DFT results

We ran PET-OMAD-S+D3(BJ) (machine-learned potential) on SnO (tin monoxide) [Pmn2₁, No. 31] (remark: doubtful: it relaxed to a cell whose proportions differ from the given one's by over 8%) and found that its mean atomic volume is 16.5 A^3/atom. Measurements on SnO (P4/nmm) find a volume of 17.48 Å³/atom (diffraction).

When CoRb₂CsF₆ [P-1, No. 2] is calculated with PBE+U, the mean atomic volume is 20.5 A^3/atom.

When Mg3Sb2 [P-3m1] (-1% biaxial strain in the (10-10) plane) is calculated with SevenNet-0+D3(BJ) (machine-learned potential), the lowest optical-branch frequency at the BZ center (negative for an imaginary mode) is 77.57 cm⁻¹.

We ran SevenNet-0+D3(BJ) (machine-learned potential) on a free-standing 2D crystal of PbO (lead(II) oxide) (uniaxially strained by +0.5% along a shortest lattice vector) and found that its strain-induced change in total energy is 0.099 meV/atom and its uniaxial membrane stress (negative in compression) is 0.189 N/m.

When GaB₂As₂Sb [P3m1, No. 156] is calculated with r²SCAN, the Debye temperature ΘD from the average sound velocity is 461.0 K.

When Si₃C [Pmn2₁, No. 31] is calculated with PET-OMAD-S (machine-learned potential), the ΔEf is 0.12 eV/atom.

We ran WC on ordered Ta₀.₅Nb₀.₅P [Cm, No. 8] and found that its mean atomic volume is 15.6 A^3/atom.

We ran GGA-PBE on Pd₂LaGe₂ [I4/mmm, No. 139] (+2.25% shear, axes [100] and [001]) and found that its near-Fermi-level density of states (DOS, window half-width ≈ 0.2 eV) is 0.566 states/eV per atom, its strain-induced change in total energy is 1.514 meV/atom and its σ_shear is 1.090 GPa.